DFT results

SrZnF4 in I41/a / DFT-HSE06 / theoretical band gap E_g: 7.61 eV
Bi4O7 in P-1, triclinic / DFT-HSE06 / theoretical band gap E_g: 2.16 eV; vs experiment: band gap = 1.89 eV (optical gap quoted from earlier work)
Cu2ZnSiSeS3 in P1, triclinic / r2SCAN+rVV10 / theoretical band gap E_g: 1.81 eV
SrZnO2 in Pnma / r2SCAN+rVV10 / theoretical band gap E_g: 2.76 eV; vs experiment: SrZnO2 (Pnma): band gap = 3.95 eV (nanostructure, optical absorption edge)
ZnHfO3 in R-3c, rhombohedral / DFT-HSE06 / theoretical band gap E_g: 5.25 eV
NaCuZrS3 in Cmcm, orthorhombic / DFT-HSE06 / theoretical band gap E_g: 1.40 eV; vs experiment: band gap = 1.4 eV (powder, diffuse reflectance)
Bi4Te5S in Cm / DFT-HSE06 (remark: without spin-orbit coupling) / theoretical band gap E_g: 0.71 eV
CdBe2Se3 in Cc, monoclinic / DFT-HSE06 / theoretical band gap E_g: 3.34 eV
rhombohedral cesium lead fluoride / DFT-HSE06 / theoretical band gap E_g: 4.77 eV
CdBe4Te5 in I-4m2, tetragonal / DFT-HSE06 / theoretical band gap E_g: 2.47 eV
KCu2NbSe4 in Ama2, orthorhombic / DD-RSH-CAM with spin-orbit coupling / theoretical band gap E_g: 2.72 eV
Nd4O4Se3 in Amm2 / DD-r2SCANH (remark: 4f levels left out) / theoretical band gap E_g: 2.39 eV; vs experiment: band gap = 1.87 eV (diffuse reflectance)
dinickel boride in I4/mcm, tetragonal / DFT-r2SCAN / theoretical band gap E_g: 0.00 eV; vs experiment: band gap = 0 eV (metallic, no gap)
Lu2Ir3Si5 in Ibam, orthorhombic / DFT-r2SCAN / theoretical band gap E_g: 0.00 eV
BiGaO3 in Pcca / DFT-HSE06 / theoretical band gap E_g: 3.11 eV
CdZn2S3 in Imm2, orthorhombic / DFT-HSE06 / theoretical band gap E_g: 2.73 eV